Calculated properties

formula, space group, system, functional, result, experiment
ZnIn2GeN4, "Pmn21, No. 31", (210)-oriented surface, r2SCAN+rVV10, E_surf 1.7 J m⁻², -
HfNb6Mo5, "P4/mmm, No. 123", -, DFT-PBEsol, incompressibility 206 GPa, -
silicon carbide, "Pnnm, No. 58", -, "a calculation of effective masses (r2SCAN on HSE06's structure, without spin-orbit coupling)", energy separation between the VBM and the opposite-spin valence band edge 0.00 eV, -
germanium monosulfide, "Cmcm, No. 63", -, r2SCAN+rVV10, cell volume per atom 24 Å³/atom, GeS (Pnma): volume 20.48 Å³/atom (diffraction)
zinc hexafluorostannate, "Fm-3m, No. 225", -, DFT-r2SCAN, net spin moment 0.0 μB per atom, -
MgSb2Se4, R-3m, -, DFT-r2SCAN, calculated band gap Eg 0.8 eV, -
ordered Mg0.5Zn0.5F2, "I-4m2, No. 119", -, DFT-r2SCAN, mass density 3.70 g/cm³; formation energy with respect to competing phases 43 meV atom⁻¹; atomisation energy per atom 4.29 eV/atom, -
Fe2GaAs2, Pm, -, DFT-r2SCAN, "lowest plasma frequency ωp along any direction 1.55 eV; maximum plasma frequency over all directions 2.02 eV; ωp (E ∥ a) 1.56 eV; ωp,b 2.02 eV; plasma frequency ωp along c 1.85 eV; square root of the Fermi-surface average of v_F² 2.38 10⁵ m/s", -
Na3SnBi2, Cmcm, -, r2SCAN+rVV10, lowest plasma energy ħω_p over all polarisations 3.68 eV; ratio of the second-largest to the largest principal plasma energy 0.98; solar absorptance of a flat surface 26 %; daylight transmittance at a film thickness of 10 nm 70 %; plasmonic figure of merit −ε′/ε″ at 1064 nm 5.43; 1064 nm reflectivity 82 %, -
ZnGaON, "P3m1, No. 156", "temperature: 300, grain: 20", DFT-r2SCAN, "κph ∥ c (300 K, BTE, r2SCAN) 61.27 W/mK", -
Ba4Ca2NdAgHf8O24, "Pmm2, No. 25", -, DFT-r2SCAN, mass density 8.11 g/cm³; formation energy with respect to competing phases 52 meV atom⁻¹, -
CaLuHf2N4, "R-3m, No. 166", -, "r2SCAN, for the best-conducting or the mean polarisation", lowest plasmon energy for the electric field along the most conductive direction or averaged over directions 1.81 eV, -
Li2Ba3Zr(PO4)4, "P-3, No. 147", -, DFT-r2SCAN, cell volume per atom 14 Å³/atom, -
BiSb3Te6, "R3m, No. 160", (10-17)-oriented surface, r2SCAN+rVV10, E_surf 0.4 J m⁻², -
Nb3MnFe4Sb4, "P-43m, No. 215", -, DFT-r2SCAN, cell volume per atom 17 Å³/atom, -
BeB2CN4, "I-42m, No. 121", (110)-oriented surface, DFT-r2SCAN, E_surf 2.3 J m⁻², -